crystal, symmetry, theory, remark, result, observed
MnFeB2, I41md, r²SCAN, the magnetic order is undecided, largest atomic moment 2.35 μB; magnetisation 1.47 T; size of the spin polarisation at Fermi level 15 %; lead of parallel spins over the best other order 4 meV per magnetic atom, "MnFeB2 (alloy, Pnma): saturation moment per atom 0.6816 μB (magnetometry)"
V₂SiO₄, No. 65, r²SCAN, -, largest atomic moment 2.08 μB; magnetisation 0.00 T; lead of parallel spins over the best other order -371 meV per magnetic atom, -
Fe₅Co₂B₂, No. 141, r²SCAN, -, largest atomic moment 3.10 μB; magnetisation 2.15 T; size of the spin polarisation at Fermi level 29 %; lead of parallel spins over the best other order 13 meV per magnetic atom, -
TiV₄WB₂, No. 38, r²SCAN, the magnetic order is undecided, largest atomic moment 0.62 μB; magnetisation 0.00 T; size of the spin polarisation at Fermi level 0.00 %; lead of parallel spins over the best other order -3 meV per magnetic atom, -
Zn₂Mn₃Cr₄GeSe₃S₅, No. 157, r²SCAN, -, largest atomic moment 4.23 μB; magnetisation 1.07 T; size of the spin polarisation at Fermi level 80 %; lead of parallel spins over the best other order 6 meV per magnetic atom, -
Rh2HfIn, Fm-3m, r²SCAN, the magnetic order is undecided, largest atomic moment 0.22 μB; magnetisation 0.08 T; size of the spin polarisation at Fermi level 5 %; lead of parallel spins over the best other order 3 meV per magnetic atom, -
Ti₈Ga₄N, No. 47, r²SCAN, the magnetic order is undecided, largest atomic moment 0.82 μB; magnetisation 0.26 T; size of the spin polarisation at Fermi level 25 %; lead of parallel spins over the best other order 2 meV per magnetic atom, -
Lu₆CuSn₂, No. 189, r2SCAN+rVV10, -, largest atomic moment 0.29 μB; magnetisation 0.20 T; size of the spin polarisation at Fermi level 58 %; lead of parallel spins over the best other order 20 meV per magnetic atom, -
TaNiAl, No. 63, r²SCAN, the magnetic order is undecided, largest atomic moment 0.29 μB; magnetisation 0.00 T; size of the spin polarisation at Fermi level 0.00 %; lead of parallel spins over the best other order -3 meV per magnetic atom, -
Ti6AgIn, P4/mmm, r²SCAN, -, largest atomic moment 0.91 μB; magnetisation 0.00 T; size of the spin polarisation at Fermi level 0.00 %, -
Sc₃AlO₂, No. 194, r²SCAN, the magnetic order is undecided, largest atomic moment 0.12 μB; magnetisation 0.07 T; size of the spin polarisation at Fermi level 6 %; lead of parallel spins over the best other order 0.0 meV per magnetic atom, -
Ti₆Sn₂O, No. 164, r²SCAN, the magnetic order is undecided, largest atomic moment 0.22 μB; magnetisation 0.00 T; size of the spin polarisation at Fermi level 0.00 %; lead of parallel spins over the best other order -2 meV per magnetic atom, -
Sc4Ta2W2Co11, R-3m, r²SCAN, -, largest atomic moment 1.60 μB; magnetisation 0.00 T; size of the spin polarisation at Fermi level 0.00 %; lead of parallel spins over the best other order -9 meV per magnetic atom, -
Fe₅Co₄Al, No. 123, r²SCAN, -, largest atomic moment 3.02 μB; magnetisation 2.03 T; size of the spin polarisation at Fermi level 7 %; lead of parallel spins over the best other order 5 meV per magnetic atom, -
MnTaN, No. 129, r²SCAN, -, largest atomic moment 2.94 μB; magnetisation 0.00 T; size of the spin polarisation at Fermi level 0.00 %; lead of parallel spins over the best other order -73 meV per magnetic atom, -
Ta₂Ga, No. 139, r²SCAN, the magnetic order is undecided, largest atomic moment 0.13 μB; magnetisation 0.09 T; size of the spin polarisation at Fermi level 5 %; lead of parallel spins over the best other order 1.5 meV per magnetic atom, -
Mn₃Fe₂CoNi₃, No. 65, r²SCAN, -, largest atomic moment 3.75 μB; magnetisation 2.31 T; size of the spin polarisation at Fermi level 22 %; lead of parallel spins over the best other order 19 meV per magnetic atom, -
V₂ReCo, No. 131, r²SCAN, -, largest atomic moment 1.43 μB; magnetisation 0.44 T; size of the spin polarisation at Fermi level 26 %; lead of parallel spins over the best other order 68 meV per magnetic atom, -
L10 CoNi, No. 123, r²SCAN, -, largest atomic moment 2.00 μB; magnetisation 1.41 T; size of the spin polarisation at Fermi level 57 %; lead of parallel spins over the best other order 121 meV per magnetic atom, "Co0.5Ni0.5 (alloy, fcc, Fm-3m): saturation moment per atom 1.173 μB (298 K); CoNi (alloy, Fm-3m): ordered moment 1.8 μB (for Co, neutron diffuse scattering)"
Ti₄Co₂O, No. 227, r²SCAN, -, largest atomic moment 0.99 μB; magnetisation 0.00 T; size of the spin polarisation at Fermi level 0.00 %; lead of parallel spins over the best other order -13 meV per magnetic atom, -
MgV₃O₄, No. 12, r²SCAN, -, largest atomic moment 2.09 μB; magnetisation 0.00 T; lead of parallel spins over the best other order -389 meV per magnetic atom, -
Ca₂TbMgMn₃As₃O₃, No. 129, r²SCAN, 4f moments left out, largest atomic moment 3.81 μB; magnetisation 0.00 T; lead of parallel spins over the best other order -520 meV per magnetic atom, -
Mg₂Ti₂Cu₂O, No. 139, r²SCAN, the magnetic order is undecided, largest atomic moment 0.22 μB; magnetisation 0.11 T; size of the spin polarisation at Fermi level 12 %; lead of parallel spins over the best other order 4 meV per magnetic atom, -
Mn2CoH6, Fm-3m, r²SCAN, -, largest atomic moment 3.90 μB; magnetisation 0.00 T; size of the spin polarisation at Fermi level 0.00 %; lead of parallel spins over the best other order -114 meV per magnetic atom, -
Hf₂FeCoSb₂, No. 115, r²SCAN, -, largest atomic moment 1.61 μB; magnetisation 0.00 T; size of the spin polarisation at Fermi level 0.00 %; lead of parallel spins over the best other order -15 meV per magnetic atom, -
RaLaFe₂O₅, No. 25, r²SCAN, -, largest atomic moment 3.65 μB; magnetisation 0.00 T; lead of parallel spins over the best other order -83 meV per magnetic atom, -
Zr₆Sn₂O, No. 225, r²SCAN, the magnetic order is undecided, largest atomic moment 0.06 μB; magnetisation 0.06 T; size of the spin polarisation at Fermi level 18 %; lead of parallel spins over the best other order -2.4 meV per magnetic atom, -
ZnCr₅S₆, No. 162, r²SCAN, the magnetic order is undecided, largest atomic moment 3.54 μB; magnetisation 0.25 T; size of the spin polarisation at Fermi level 35 %; lead of parallel spins over the best other order -68 meV per magnetic atom, -
Ti₂ReCo₂Be, No. 123, r²SCAN, -, largest atomic moment 1.15 μB; magnetisation 0.00 T; size of the spin polarisation at Fermi level 0.00 %; lead of parallel spins over the best other order -67.3 meV per magnetic atom, -
TiTa₂VC₂, No. 156, r²SCAN, the magnetic order is undecided, largest atomic moment 0.08 μB; magnetisation 0.05 T; size of the spin polarisation at Fermi level 10 %; lead of parallel spins over the best other order 3 meV per magnetic atom, -
ZrCoSi, No. 62, r²SCAN, the magnetic order is undecided, largest atomic moment 0.84 μB; magnetisation 0.21 T; size of the spin polarisation at Fermi level 15 %; lead of parallel spins over the best other order 1 meV per magnetic atom, -
Sc₅Ni₂Bi, No. 123, r2SCAN+rVV10, -, largest atomic moment 0.78 μB; magnetisation 0.19 T; size of the spin polarisation at Fermi level 14 %; lead of parallel spins over the best other order 35.4 meV per magnetic atom, -